Calculated properties

Compound  Space group  System  Functional  Cell volume per atom [Å^3/atom]  experiment
B$_2$NSb  P$\bar{6}$m2, no. 187  -  rev-vdW-DF2  15.7  -
SiSn  P6$_3$mc, no. 186  -  TPSS  27.7  -
FeHg$_{13}$  C2/m, no. 12  -  PBEsol  23.1  -
HfSnO4  Cmmm  at 5 GPa  PBEsol  12.0  -
NaCl-type LuBi  -  -0.8% [111] uniaxial strain  PBEsol+D3(BJ)  27.5  -
BiSe3  R3m  -  GFN1-xTB (tight binding)  22.4  -
tetragonal PbO  -  -  r2SCAN+rVV10  19.9  volume 19.64 Å³/atom (diffraction)
LiAgTaNbO$_6$  R3, no. 146  +1% [1$\bar{1}$00] uniaxial strain  PBEsol  11.4  -
GdH$_3$O$_3$  P6$_3$/m, no. 176  -  PBE  9.2  volume 9.00 Å³/atom (diffraction)
La$_3$PrO$_4$Cl$_4$  I4mm, no. 107  -  PBE  19.6  -
AgB$_4$Ge  Pmmm, no. 47  -  MACE-MPA-0 (machine-learned potential)  10.7  -
LiMgP  P4/nmm, no. 129  -  PBE+D3(BJ)  15.1  -
rutile MgF$_2$  -  -  revPBE+D3(BJ)  11.5  volume 10.73 Å³/atom (diffraction)
ScRuGa$_2$  Fm$\bar{3}$m, no. 225  -  PBEsol  15.1  -
HfVTiO$_6$  P3m1, no. 156  under 15 GPa  LDA  8.8  -
TaNbB2  Pm  -  PET-OMat-S (machine-learned potential)  11.5  -